First-principles data

In experiments on MnCuO2 (C2/m), the ordered moment is 3.03 μB (for Mn, roughly, at 4 K, by neutron diffraction, on a powder). We ran r2SCAN+U on crednerite (MnCuO2) and found that its highest magnetic moment on any atom is 3.39 μ_B, its spontaneous magnetization is 0.00 T and its energy change from FM to the most stable non-FM ordering is -26 meV per magnetic atom.
When ordered EuI1.5Br0.5 (space group No. 26) is calculated with r2SCAN+rVV10 (remark: the magnetic order is undecided), the highest magnetic moment on any atom is 6.93 μ_B, the spontaneous magnetization is 0.79 T and the energy change from FM to the most stable non-FM ordering is 1 meV per magnetic atom.
We ran r²SCAN on GdGa2 intermetallic (space group No. 191) and found that its highest magnetic moment on any atom is 7.17 μ_B, its spontaneous magnetization is 0.00 T, its abs(P(EF)) is 0.0 % and its energy change from FM to the most stable non-FM ordering is -9 meV per magnetic atom.
We ran r2SCAN+U on Ac2MnPtO6 (space group Fm-3m) and found that its highest magnetic moment on any atom is 3.93 μ_B, its spontaneous magnetization is 0.00 T and its energy change from FM to the most stable non-FM ordering is -61 meV per magnetic atom.
We ran r2SCAN+rVV10 on K2NiRuO6 (potassium nickel ruthenium oxide) (space group No. 225) and found that its highest magnetic moment on any atom is 1.69 μ_B, its spontaneous magnetization is 0.00 T and its energy change from FM to the most stable non-FM ordering is -96 meV per magnetic atom.
We ran r²SCAN on CrNiSi (chromium nickel silicide) (space group No. 63) and found that its highest magnetic moment on any atom is 3.05 μ_B, its spontaneous magnetization is 0.00 T, its abs(P(EF)) is 0.0 % and its energy change from FM to the most stable non-FM ordering is -350 meV per magnetic atom.
When Ti5CuP2 (titanium copper phosphide) (space group No. 5) is calculated with r²SCAN (remark: the magnetic order is undecided), the highest magnetic moment on any atom is 0.45 μ_B, the spontaneous magnetization is 0.08 T, the abs(P(EF)) is 2 % and the energy change from FM to the most stable non-FM ordering is -1.4 meV per magnetic atom.
When AgCuFe2Te4 (space group I222) is calculated with r²SCAN, the highest magnetic moment on any atom is 3.30 μ_B, the spontaneous magnetization is 0.00 T and the energy change from FM to the most stable non-FM ordering is -209 meV per magnetic atom.